BaSeBr (Immm) was studied in r2SCAN meta-GGA, where its lowest zone-center optical phonon frequency (negative if imaginary) equals 46.19 1/cm, its mean electronic dielectric constant ε∞ equals 3.600 and its static refractive index n(0) averaged over directions equals 1.897.

InCu2Sn4 (R-3m) (+2% biaxial strain in the (11-20) plane, other dimensions held) was studied in DFT (PBEsol), where its lowest zone-center optical phonon frequency (negative if imaginary) equals 49.62 1/cm.

AlTe (R-3m) was studied in rev-vdW-DF2, where its lowest zone-center optical phonon frequency (negative if imaginary) equals 48.76 1/cm and its c-axis phonon thermal conductivity κph at T = 300 K equals 1.544 W m⁻¹ K⁻¹.

MgBeGe2P4 (I-4) was studied in r2SCAN meta-GGA, where its lowest zone-center optical phonon frequency (negative if imaginary) equals 124.3 1/cm, its mean electronic dielectric constant ε∞ equals 9.218 and its static refractive index n(0) averaged over directions equals 3.036.

tetragonal Na2TlPSe4 (I-42m) (external pressure of 2 GPa) was studied in r2SCAN meta-GGA, where its lowest zone-center optical phonon frequency (negative if imaginary) equals 19.50 1/cm, its mean electronic dielectric constant ε∞ equals 5.678, its static refractive index n(0) averaged over directions equals 2.383 and its birefringence n∥ − n⊥ relative to the optic axis equals 0.157.

1T-PdSe2 (P-3m1) (+2% uniaxial strain along [0001], other dimensions held) was studied in rev-vdW-DF2, where its lowest zone-center optical phonon frequency (negative if imaginary) equals 122.9 1/cm.

cubic Cr3Ge (Pm-3m) was studied in SevenNet-0 (machine-learned potential), where its lowest zone-center optical phonon frequency (negative if imaginary) equals -91.58 1/cm.

Within DFT (PBEsol), RhAs2 (P21/c) is found to have a lowest zone-center optical phonon frequency (negative if imaginary) of 99.07 1/cm, a directionally averaged lattice thermal conductivity κL at 300 K of 28.61 W m⁻¹ K⁻¹ and a direction-averaged lattice contribution to the thermal conductivity at 300 K with every element isotopically pure of 28.61 W m⁻¹ K⁻¹.

orthorhombic ordered Cd0.25Hg0.5Zn0.25Te0.25S0.75 (Amm2) was studied in Stillinger-Weber (force field), where its lowest zone-center optical phonon frequency (negative if imaginary) equals 60.19 1/cm.

monoclinic HfSn2PtS8 (C2/m) was studied in r2SCAN meta-GGA, where its lowest zone-center optical phonon frequency (negative if imaginary) equals -36.50 1/cm.

Within DFT-LDA, hexagonal Ti2Se (P63/mmc) is found to have a lowest zone-center optical phonon frequency (negative if imaginary) of 97.47 1/cm.

rhombohedral GaAl2BAs4 (R3m) was studied in r2SCAN meta-GGA, where its lowest zone-center optical phonon frequency (negative if imaginary) equals 59.07 1/cm.

Within MACE-MPA-0 (machine-learned potential), tetragonal MoMnFeAl (P4mm) ((100) in-plane biaxial strain of +3.6%) is found to have a lowest zone-center optical phonon frequency (negative if imaginary) of 122.0 1/cm.

tetragonal LiBeP (P4/nmm) (+1.5% [001] uniaxial strain) was studied in DFT (PBEsol), where its lowest zone-center optical phonon frequency (negative if imaginary) equals 195.5 1/cm, its directionally averaged lattice thermal conductivity κL at 300 K equals 9.219 W m⁻¹ K⁻¹, its in-plane (⊥ c) lattice thermal conductivity at 300 K equals 11.59 W m⁻¹ K⁻¹ and its direction-averaged lattice contribution to the thermal conductivity at 300 K with every element isotopically pure equals 9.320 W m⁻¹ K⁻¹.

C15 TaV2 was studied in PET-OMat-S (machine-learned potential), where its lowest zone-center optical phonon frequency (negative if imaginary) equals 148.3 1/cm.

Within r2SCAN meta-GGA, cassiterite (stannic oxide) ((100) in-plane biaxial strain of -0.75%) is found to have a lowest zone-center optical phonon frequency (negative if imaginary) of 115.4 1/cm, a directionally averaged lattice thermal conductivity κL at 300 K of 47.33 W m⁻¹ K⁻¹, an in-plane (⊥ c) lattice thermal conductivity at 300 K of 39.42 W m⁻¹ K⁻¹, a c-axis phonon thermal conductivity κph at T = 300 K of 63.14 W m⁻¹ K⁻¹ and a direction-averaged lattice contribution to the thermal conductivity at 300 K with every element isotopically pure of 50.25 W m⁻¹ K⁻¹. As measured, unstrained SnO2 (P42/mnm) has a thermal conductivity of 0.311 W/(cm K) (ceramic, 315 K, 98 wt% SnO2, bulk density 6.5 g/cm3) and a thermal conductivity of 98 W/(m K) (along c, 300 K). As measured, unstrained SnO2 (rutile, P42/mnm) has a thermal conductivity of 55 W/(m K) (in the basal plane).